* Cu2CdSnSeS3 in Cm, temperature: 300: GGA-PBEsol four-phonon scattering fraction for heat-carrying phonons at 300 K (BTE, PBEsol) 19.1 %, mean free path at which the normalised cumulative κph reaches 0.5 at 300 K in PBEsol BTE calculations 191.9 nm
* Nb3AuAl3 in Cmcm: r2SCAN meta-GGA net spin moment 0.00 μB per atom
* ZnBe3Se4 in P-43m: HSE06 hybrid DFT computed direct gap Eg^dir 3.54 eV
* zinc-blende ZnS in F-43m: PBEsol, with HSE06's band energies acoustic phonon contribution to electron resistivity (to the nearest 5%) 0.00 %, electron momentum scattering time 53 fs, mobility of electrons along the most favourable axis, calculated with full matrix elements 440 cm²/(V s), magnitude of the Seebeck coefficient at an electron concentration of 10¹⁸ cm⁻³ in that model 240 uV/K, conduction-band density-of-states mass from the HSE06 band structure 0.20 m_0, acoustic scattering fraction of the p-type resistivity ρac/ρ (nearest 5%) 10 %
* MgSc2S3 in P-3m1: r2SCAN meta-GGA smallest eigenvalue of the plasma frequency tensor 1.03 eV, ratio of the second-largest to the largest principal plasma energy 1, solar-weighted absorptance of a planar surface 51 %, luminous transmittance in daylight (200 nm film) 0.00 %, plasmonic quality factor −ε1/ε2 at 555 nm 0.62, reflectance (555 nm) 48 %
* Y3As2Se in Immm: r2SCAN meta-GGA cell volume per atom 24.4 Å³/atom
* Cs3P2 in C2/c: HSEsol formation energy per atom -0.38 eV atom⁻¹
* parkerite-type Ni3Bi2S2: r²SCAN+rVV10 formation energy per atom -0.33 eV atom⁻¹
* SrIn2 in P63/mmc, (10-12) surface: r²SCAN+rVV10 vacuum work function 3.20 eV
* β-tin tetraborate: HSE06 hybrid DFT cell volume per atom 8.5 Å³/atom
* Pd(HF2)F4 in C2/m: r2SCAN meta-GGA formation energy per atom -1.25 eV atom⁻¹
* La2SnO5 in Pnma: r²SCANh high-frequency dielectric constant 3.94, frequency of the lowest Γ-point optical mode 54 cm⁻¹, highest zone-centre phonon wavenumber with the longitudinal-optical (LO) correction 713 cm⁻¹
* Bi3TaO7 in P-1, (110) surface: r²SCAN+rVV10 γ_surf 0.72 J/m²
* BaZrN2 in P4/nmm: HSE06 hybrid DFT computed direct gap Eg^dir 2.10 eV, computed band gap in the presence of spin-orbit coupling 2.04 eV, crystal density 5.88 g cm⁻³, energy above the convex hull of competing phases -135 meV/atom; vs lab value: smallest direct gap 1.99 eV (298 K, diffuse reflectance), band gap 1.97 eV (polycrystal, optical absorption edge)
* TmFeO3 in Pnma: r2SCAN meta-GGA bulk elastic modulus 199 GPa
* magnesium tetraphosphide in P2_1/c: r²SCAN+rVV10 bulk elastic modulus 66 GPa
* Sc3IrAg2 in Cmmm: the bands' velocities (r²SCAN, with PBEsol's spin-orbit correction) r2SCAN plasma energy including any spin-orbit correction 4.02 eV
* LiSc4O5 in I4/m: r²SCAN+rVV10 spectral width of the transparent region above the lowest plasmon frequency 3.26 eV, energy width of the hyperbolic regime 0.00 eV, C* (CIE L*C*h) 6, CIELAB L* 91, redness (a*) -1, b* 6
* ZrSn(BO3)2 in R-3: HSE06 hybrid DFT computed band gap 4.63 eV
* (21-31) La2Cd6Sn3 surface in P-62m: r2SCAN meta-GGA γ_surf 0.74 J/m²
* ZrGe in P213, (100) surface: r2SCAN meta-GGA γ_surf 0.64 J/m²
* C6O2N4F6 in P21/c, (100) surface: r²SCAN+rVV10 γ_surf 0.08 J/m²
* ordered Ga0.5Al0.5Sb in R3m: r²SCAN, for one domain at 0 K magnitude of d33 along [001] 2.1 pC/N
* GePSe in Pnna: HSE06+D3 computed band gap 1.90 eV